crystal	space group	theory	computed band gap [eV]	lab value
TlAsO₄ (thallium(III) arsenate)	I-4	HSE06 hybrid DFT	3.55	-
rock-salt BaS	Fm-3m	HSE06 hybrid DFT	3.08	band gap 3.81 eV (NaCl structure, 2 K, indirect, X-Gamma)
Rb2PdC2	P-3m1	HSE06 hybrid DFT	2.42	optical gap 2.77 eV (at the absorption edge's inflection point, at an unstated temperature, by diffuse reflectance, on a powder)
double perovskite Sr₂CdWO₆	P2₁/c	r2SCAN+rVV10	3.64	-
Au4Hg2Pb	R-3m	r2SCAN meta-GGA	0.00	-
BaPdAs₂	Cmcm	HSE06 hybrid DFT	0.46	-
Ca₃Ta₄O₁₂F₂	R-3m	HSE06 hybrid DFT	5.11	-
RaB₂S₄	P4/n	HSE06 hybrid DFT	3.90	-
kieserite (MgSO₄·H₂O)	-	HSE06 hybrid DFT	7.77	-
RbYSnF₆	P2₁/m	r2SCAN meta-GGA	4.81	-
NaBiMgO₄	Imma	r2SCAN meta-GGA	1.57	-
HgAsO3	P-31m	HSE06 hybrid DFT	2.53	-
β-cadmium uranate	-	DD-r2SCANH with spin-orbit coupling	4.00	-
Rb₂HgS₂	Pbam	HSE06 hybrid DFT	3.20	-
Ga₂SbSeBr	Cmc2₁	HSE06+D3	1.22	-
ScZrI₄	Cm	r2SCAN+rVV10	0.39	-
Ca4N2IBr	R-3m	DD-r2SCANH with spin-orbit coupling	3.91	-
TiWO5	Cmcm	r2SCAN meta-GGA	1.63	-
2H-WSe2	P63/mmc	HSE06 hybrid DFT	1.71	band gap 1.3 eV (2H, time-resolved ARPES)
Cu₈Zn₁₅Te₆	P-4m2	DFT-LDA	0.00	-
Na₂InRhF₈	P-1	HSE06 hybrid DFT	3.89	-
CsSnCl3	Cmc21	HSE06 hybrid DFT	4.69	CsSnCl3 (phase not stated): optical gap 2.88 eV (optical transmission)
Ba(BH₄)₂	Fm-3m	HSE06 hybrid DFT	6.11	-
Li₂TiWO₆	Pnn2	HSE06 hybrid DFT	3.66	-
KNa(IO₃)₂	Pc	r2SCAN meta-GGA	3.34	-
Cs₂LiAlCl₆	P-3m1	r2SCAN+rVV10	5.50	-
Ba₃LuSb₂O₉	I4/mmm	r2SCAN meta-GGA	1.62	-
InSnSbO₆	P312	DD-r2SCANH with spin-orbit coupling	4.26	-
Mg(ClO2)2	P-1	HSE06 hybrid DFT	3.51	-
As₂Te₂S	P2₁/c	DD-r2SCANH with spin-orbit coupling	1.49	-
Rb2SrZnBi2	R-3m	HSE06 hybrid DFT	0.74	-
Sr8H8I5Br3	P4mm	G0W0 with spin-orbit coupling	5.36	-